DFT results

[DFT-r2SCAN] Sc2Co3Si in R-3m: maximum on-site magnetic moment = 1.16 μ_B, μ_0M_s = 0.37 T, unsigned degree of spin polarisation at EF = 7 %, energy of the lowest non-ferromagnetic order relative to the ferromagnetic state = 29.2 meV per magnetic atom
[DFT-r2SCAN] Cr2MnS4 in C2/m: maximum on-site magnetic moment = 4.23 μ_B, μ_0M_s = 0.00 T, energy of the lowest non-ferromagnetic order relative to the ferromagnetic state = -2 meV per magnetic atom [observed: Cr2MnS4 (Fd-3m): ordered moment 4.7 μB (for Mn, at 4.2 K, by neutron diffraction); Cr2MnS4 (spinel, Fd-3m): saturation moment per atom 0.171 μB (canted Yafet-Kittel spin structure)]
[DFT-r2SCAN] alpha-FeNaO2: maximum on-site magnetic moment = 3.90 μ_B, μ_0M_s = 0.00 T, energy of the lowest non-ferromagnetic order relative to the ferromagnetic state = -18.3 meV per magnetic atom [observed: saturation moment per atom 1.25 μB (in a saturating field, pulsed-field magnetization to 25 T); FeNaO2 (β, Pna21): ordered moment 4.2 μB (for Fe, 290 K)]
[DFT-r2SCAN] calcite-type VBO3 in R-3c: maximum on-site magnetic moment = 1.60 μ_B, μ_0M_s = 0.52 T, energy of the lowest non-ferromagnetic order relative to the ferromagnetic state = 11 meV per magnetic atom [observed: saturation moment per atom 0.362 μB (single crystal, static magnetisation)]
[DFT-r2SCAN] FeBO3 in P-31c: maximum on-site magnetic moment = 3.94 μ_B, μ_0M_s = 0.00 T, energy of the lowest non-ferromagnetic order relative to the ferromagnetic state = -169 meV per magnetic atom [observed: FeBO3 (R-3c): ordered moment 4.7 μB (for Fe, 77 K); FeBO3 (calcite type, R-3c): saturation magnetisation 0.011 T (300 K, weak ferromagnetic moment)]
[DFT-r2SCAN] Ta3NiS6 in P6322: maximum on-site magnetic moment = 1.19 μ_B, μ_0M_s = 0.00 T, unsigned degree of spin polarisation at EF = 0.0 %, energy of the lowest non-ferromagnetic order relative to the ferromagnetic state = -14 meV per magnetic atom
[DFT-r2SCAN] Mn3NaO4 in Pm-3m: maximum on-site magnetic moment = 4.01 μ_B, μ_0M_s = 0.66 T, unsigned degree of spin polarisation at EF = 34 %, energy of the lowest non-ferromagnetic order relative to the ferromagnetic state = -49 meV per magnetic atom
[DFT-r2SCAN] ScFeH3 in Pm-3m: maximum on-site magnetic moment = 1.53 μ_B, μ_0M_s = 0.00 T, unsigned degree of spin polarisation at EF = 0.0 %, energy of the lowest non-ferromagnetic order relative to the ferromagnetic state = -33 meV per magnetic atom
[r2SCAN+rVV10] Mn3Bi2Se6 in C222: maximum on-site magnetic moment = 4.13 μ_B, μ_0M_s = 0.20 T, energy of the lowest non-ferromagnetic order relative to the ferromagnetic state = -312 meV per magnetic atom
[DFT-r2SCAN] SnAgF6 in P-1: maximum on-site magnetic moment = 0.62 μ_B, μ_0M_s = 0.00 T, energy of the lowest non-ferromagnetic order relative to the ferromagnetic state = -2 meV per magnetic atom
[r2SCAN+U] VO in Amm2: maximum on-site magnetic moment = 2.15 μ_B, μ_0M_s = 0.00 T, energy of the lowest non-ferromagnetic order relative to the ferromagnetic state = -450.1 meV per magnetic atom
[r2SCAN+rVV10] MnCN2 in R-3m: maximum on-site magnetic moment = 4.16 μ_B, μ_0M_s = 0.00 T, energy of the lowest non-ferromagnetic order relative to the ferromagnetic state = -70 meV per magnetic atom
[r2SCAN+rVV10] MnPbSrO4 in P4/mbm: maximum on-site magnetic moment = 2.44 μ_B, μ_0M_s = 0.00 T, unsigned degree of spin polarisation at EF = 0.0 %, energy of the lowest non-ferromagnetic order relative to the ferromagnetic state = -44 meV per magnetic atom
[r2SCAN+U] NiCs4O5 in P-1 (remark: the magnetic order is undecided): maximum on-site magnetic moment = 0.82 μ_B, μ_0M_s = 0.05 T, energy of the lowest non-ferromagnetic order relative to the ferromagnetic state = 0.0 meV per magnetic atom
[DFT-PBE] Co2FeSi2 in I4/mmm: maximum on-site magnetic moment = 2.88 μ_B, μ_0M_s = 0.00 T, unsigned degree of spin polarisation at EF = 0.0 %, energy of the lowest non-ferromagnetic order relative to the ferromagnetic state = -18 meV per magnetic atom
[DFT-r2SCAN] ScMnCo4 in P-6m2: maximum on-site magnetic moment = 3.21 μ_B, μ_0M_s = 1.36 T, unsigned degree of spin polarisation at EF = 55 %, energy of the lowest non-ferromagnetic order relative to the ferromagnetic state = 131 meV per magnetic atom
[DFT-r2SCAN] MnNa2S2 in Ibam: maximum on-site magnetic moment = 3.96 μ_B, μ_0M_s = 0.00 T, energy of the lowest non-ferromagnetic order relative to the ferromagnetic state = -280 meV per magnetic atom
[DFT-r2SCAN] IrPdCs2O4 in C2/m: maximum on-site magnetic moment = 1.10 μ_B, μ_0M_s = 0.00 T, energy of the lowest non-ferromagnetic order relative to the ferromagnetic state = -6.7 meV per magnetic atom
[r2SCAN+U] Mo2MnO7 in R-3: maximum on-site magnetic moment = 4.19 μ_B, μ_0M_s = 0.00 T, energy of the lowest non-ferromagnetic order relative to the ferromagnetic state = -3 meV per magnetic atom
[DFT-r2SCAN] Pt8RuMn in P4/m: maximum on-site magnetic moment = 4.02 μ_B, μ_0M_s = 0.00 T, unsigned degree of spin polarisation at EF = 0.0 %, energy of the lowest non-ferromagnetic order relative to the ferromagnetic state = -13 meV per magnetic atom
[r2SCAN+U] MnO(OH) in Cmc21: maximum on-site magnetic moment = 3.33 μ_B, μ_0M_s = 0.00 T, energy of the lowest non-ferromagnetic order relative to the ferromagnetic state = -64 meV per magnetic atom
[r2SCAN+U] Fe3O4 in P2/m: maximum on-site magnetic moment = 3.98 μ_B, μ_0M_s = 0.00 T, energy of the lowest non-ferromagnetic order relative to the ferromagnetic state = -78 meV per magnetic atom [observed: Fe3O4 (Fd-3m): ordered moment 3.6 μB (single crystal, for Fe, 298 K, B (octahedral) site, possibly 1.2% Ti, room temperature uncertain); Fe3O4 (magnetite, Fd-3m): saturation magnetisation 0.603 T (298 K)]
[r2SCAN+U] MnBrCl in Pmn21: maximum on-site magnetic moment = 4.49 μ_B, μ_0M_s = 0.00 T, energy of the lowest non-ferromagnetic order relative to the ferromagnetic state = -26 meV per magnetic atom
[r2SCAN+rVV10] Ni3SrO6 in C2/m: maximum on-site magnetic moment = 1.60 μ_B, μ_0M_s = 0.00 T, energy of the lowest non-ferromagnetic order relative to the ferromagnetic state = -7.7 meV per magnetic atom